Calculated properties

PBEsol predicts that In4CuAu (space group P4/mmm, No. 123) (+1% biaxial strain parallel to (110)) has an average volume per atom of 22 Å³/atom.

HSE06 predicts that LiAgIn2Se2S2 (space group C2) has an average volume per atom of 25 Å³/atom.

vdW-DF2 predicts that MgBe2P2 (space group P-3m1) has an average volume per atom of 15 Å³/atom.

revTPSS gives Ga2InSb3 (space group I-4m2, No. 119) an average volume per atom of 31 Å³/atom.

PBEsol predicts that Na2PdSe2 (space group Cmc21) has an average volume per atom of 22 Å³/atom.

r2SCAN gives PdPtTiY (space group F-43m, No. 216) an average volume per atom of 18 Å³/atom.

r2SCAN+D3(BJ) gives SiP (space group R-3m) an average volume per atom of 20 Å³/atom. As measured, SiP (Cmc21) has a volume of 20.64 Å³/atom (293 K, diffraction).

r2SCAN gives TiV3C2 (space group P3m1) an average volume per atom of 11 Å³/atom.

LC-ωPBE gives BiCu2LaO2Se2 (space group P4mm, No. 99) an average volume per atom of 17 Å³/atom.

optB86b-vdW gives Zn3Pt (space group P6_3/mmc, No. 194) an average volume per atom of 14 Å³/atom.

PBEsol gives SnSiGe5C (space group Pm, No. 6) an average volume per atom of 20 Å³/atom.

WC predicts that ordered Cd0.75Zn0.25Se (space group Amm2, No. 38) has an average volume per atom of 26 Å³/atom.

PBEsol predicts that Tl2MoNaF6 (space group Fm-3m, No. 225) (+1% biaxial strain parallel to (111)) has an average volume per atom of 16 Å³/atom. As measured, unstrained Tl2MoNaF6 (Fm-3m) has a volume of 16.17 Å³/atom (diffraction).

HSE12 gives Mn2SrBa2O8 (space group R-3m, No. 166) (-0.75% biaxial strain parallel to (0001)) an average volume per atom of 15 Å³/atom.

HSE03 predicts that InScS2 (space group R-3m, No. 166) has an average volume per atom of 23 Å³/atom.

PBEsol predicts that BT2 (space group Pmmn, No. 59) has an average volume per atom of 15 Å³/atom. In the lab, BaTi2O5 (C2) shows a volume of 12.70 Å³/atom (293 K, diffraction).

r2SCAN predicts that B2NP (space group R3m) (+0.75% biaxial strain in the (0001) plane) has an average volume per atom of 9 Å³/atom.

r2SCAN predicts that NiLi2O2 (space group R-3m, No. 166) has an average volume per atom of 10 Å³/atom. As measured, NiLi2O2 (Immm) has a volume of 9.39 Å³/atom (diffraction).

LAK gives TeO3 (space group R-3c) (+2.4% biaxial strain in the (0001) plane) an average volume per atom of 12 Å³/atom. As measured, unstrained TeO3 (R-3c) has a volume of 11.35 Å³/atom (diffraction).

r2SCAN gives Mo2TiZrSi2 (space group P4mm, No. 99) an average volume per atom of 16 Å³/atom.

HSE06 gives AlWO4 (space group C2/m, No. 12) (+1% biaxial strain parallel to (010)) an average volume per atom of 10 Å³/atom. In experiments on unstrained AlWO4 (C2/m), the volume is 9.78 Å³/atom (diffraction).

PET-MAD-S 1.6 (machine-learned potential) gives BiCu3S4 (space group I-42m, No. 121) an average volume per atom of 20 Å³/atom.

r2SCAN predicts that Zn4HgSTe4 (space group R3m, No. 160) (-0.5% uniaxial strain parallel to [1-100]) has an average volume per atom of 28 Å³/atom.

HSE06 gives PdSrH4 (space group Immm, No. 71) an average volume per atom of 12 Å³/atom.